Simulation summary

DFT (r2SCAN) gives rhombohedral NaZn2BO3F2 (R32) (at 5 GPa) a lattice parameter a of 4.788 Å, a c-axis lattice parameter of 15.37 Å, a calculated density of 4.089 g/cm3, an average nearest-neighbor distance ⟨d_NN⟩ of 1.746 Å and a mean distance d_avg of the 4 nearest atoms from the Zn site of 1.906 Å.

DFT-PBE predicts that cubic cobalt ferrite (CoFe2O4) (Fd-3m) ((001) biaxial strain, ε_∥ = +1.5%, ε_⊥ = 0) has a net magnetization of 0.71 Bohr magnetons per atom. Measurements on unstrained CoFe2O4 (spinel, Fd-3m) find a saturation moment per atom of 0.529 μB (0 K).

PET-OMAD-S (machine-learned potential) predicts that rhombohedral LiW6Se8 (R-3) (remark: without LO-TO splitting) has a highest optical phonon frequency at Γ of 394 1/cm.

DFT-PBEsol predicts that InAgS (Pmmm) (at 15 GPa) has a DOS near E_F (about ±0.4 eV) of 0.329 states/eV per atom.

CHGNet 0.3.0 (machine-learned potential) predicts that gamma-trisilicon tetranitride (Fd-3m) (under biaxial strain of -1% in the (001) plane) has a cell volume per atom of 8.3 Å3/atom. In the lab, unstrained Si3N4 (P63/m) shows a volume of 10.39 Å³/atom (200 K, diffraction).

DFT-PBEsol gives rhombohedral TaNb4P5 (R-3m) a DOS near E_F (about ±0.2 eV) of 0.703 states/eV per atom.

DFT-PBE gives rhombohedral Sb (R-3m) (+1% biaxial strain in the (0001) plane) a cell volume per atom of 32.1 Å3/atom. When unstrained Sb (R-3m) is measured, the volume is 30.20 Å³/atom (diffraction).

PET-MAD-S 1.6 (machine-learned potential) gives orthorhombic WTiC2 (Pmm2) (remark: without LO-TO splitting) a highest optical phonon frequency at Γ of 624 1/cm.

DFT-PBEsol predicts that 10H-SiC (P3m1) (+2.4% biaxial strain in the (0001) plane) (remark: without LO-TO splitting) has a highest optical phonon frequency at Γ of 920 1/cm. Experiment gives unstrained SiC (3-layer polytype, F-43m) a highest zone-centre phonon of 795 cm⁻¹ (Raman).

DFT-PBE predicts that cubic Fe7Co (Im-3m) (-3% [110] uniaxial strain) (remark: doubtful) has a strain-induced change in total energy of 7.858 meV/atom.

PET-OMat-S (machine-learned potential) gives rhombohedral Zr4VN5 (R-3m) a C44 of 159.8 GPa, a Poisson's ratio (Hill) of 0.272, a longitudinal sound velocity v_l (polycrystalline) of 7.633 km s⁻¹, a S-wave velocity of the polycrystalline material of 4.275 km s⁻¹ and a θ_D from elastic constants of 627.6 K.

DFT-PBEsol gives trigonal In4Ga2PAs5 (P3m1) (at 4.5 GPa) a lattice parameter a of 4.090 Å, a c-axis lattice parameter of 20.11 Å, a calculated density of 5.724 g/cm3, an average nearest-neighbor distance ⟨d_NN⟩ of 2.474 Å, a shortest bond length from Ga to its first coordination sphere of 2.314 Å and a maximum distance from Ga to its first-shell neighbors of 2.469 Å.

PET-OMAD-S (machine-learned potential) gives Rb (Im-3m) a cell volume per atom of 84.5 Å3/atom. As measured, it has a volume of 88.70 Å³/atom (90 K, diffraction).

DFT (LDA) gives trigonal TiSSe (P3m1) a DOS near E_F (about ±0.2 eV) of 0.269 states/eV per atom.

DFT (r2SCAN) gives monoclinic HfNbSi2O8 (P2) (-2.4% [100] uniaxial strain) (remark: doubtful: the average over energy may be far from the value at the Fermi level itself, and can even change the other way) a DOS near E_F (about ±0.4 eV) of 0.308 states/eV per atom.

DFT-PBEsol predicts that hexagonal YFe5 (P6/mmm) ((0001) biaxial strain, ε_∥ = -3%, ε_⊥ = 0) has a net magnetization of 1.39 Bohr magnetons per atom.

PBE+D3(BJ) gives hexagonal aluminium nitride (AlN) (P63/mmc) (relaxed from the NiAs structure type) (remark: doubtful: it includes the strain energy of another functional's geometry) an enthalpy of formation of -1.24 eV/atom. As measured, AlN (hexagonal, P63mc) has a formation enthalpy of -318 kJ/mol (298.15 K).

DFT-PBE predicts that hexagonal hafnium(III) nitride (HfN) (P63/mmc) has a lattice parameter a of 3.150 Å, a c-axis lattice parameter of 5.437 Å, a calculated density of 13.68 g/cm3, an average nearest-neighbor distance ⟨d_NN⟩ of 2.271 Å, a shortest bond length from Hf to its first coordination sphere of 2.271 Å and a maximum distance from Hf to its first-shell neighbors of 2.271 Å. Experiment gives HfN (Fm-3m) a density of 13.8 g/cm³.

PET-MAD-S 1.6 (machine-learned potential) predicts that rhombohedral In2GaAl2Sb5 (R3m) has a cell volume per atom of 31.5 Å3/atom.

DFT (LDA) gives tetragonal lutetium orthotantalate (LuTaO4) (P-4m2) an enthalpy of formation of -3.59 eV/atom.

RPBE predicts that rock-salt lead monotelluride (Fm-3m) (at 1.5 GPa) has a calculated band gap E_g of 0.84 eV. In experiments on PbTe (rock salt, Fm-3m) at ambient pressure, the band gap is 0.31 eV (300 K).

MACE-MPA-0 (machine-learned potential) gives hexagonal PtCu (P-6m2) a cell volume per atom of 14.0 Å3/atom.

rigid-ion Morse (force field) predicts that tetragonal germanium(IV) oxide (+0.75% [110] uniaxial strain) has a softest optical mode frequency at q = 0 (negative if unstable) of 218.0 1/cm.

LAK gives monoclinic Pt2PdNiSi4 (Pm) (under +3.6% shear between [100] and [010]) a calculated band gap E_g of 0.00 eV.

SCAN predicts that wurtzite zinc telluride (at 4 GPa) has a cell volume per atom of 26.3 Å3/atom. Experimentally, ZnTe (P63mc) at ambient pressure has a volume of 27.59 Å³/atom (diffraction).

DFT-PBEsol predicts that rhombohedral Na2HCl (R-3m) (under biaxial strain of -2.4% in the (0001) plane) has a calculated minimum direct band gap of 4.110 eV.

PET-OMAD-S (machine-learned potential) gives orthorhombic MgZn5Te6 (Pmm2) an enthalpy of formation of -0.47 eV/atom.

PET-MAD-S 1.6 (machine-learned potential) predicts that orthorhombic Pb2SbVO6 (Amm2) (under biaxial strain of +1.5% in the (100) plane) has a strain-induced change in total energy of 1.623 meV/atom and an avg. in-plane stress (+ = tension) of 0.977 GPa.

PW91 gives rock-salt yttrium monoantimonide a DOS near E_F (about ±0.2 eV) of 0.141 states/eV per atom.

EAM (force field) predicts that B2 TaMo (under biaxial strain of +0.5% in the (111) plane) has a strain-induced change in total energy of 0.958 meV/atom and an avg. in-plane stress (+ = tension) of 1.838 GPa.

PET-OMat-S (machine-learned potential) predicts that monoclinic RuFe6 (C2/m) has an enthalpy of formation of 0.06 eV/atom.

DFT-PBE gives MgZnO2 (P3m1) a softest optical mode frequency at q = 0 (negative if unstable) of 92.54 1/cm.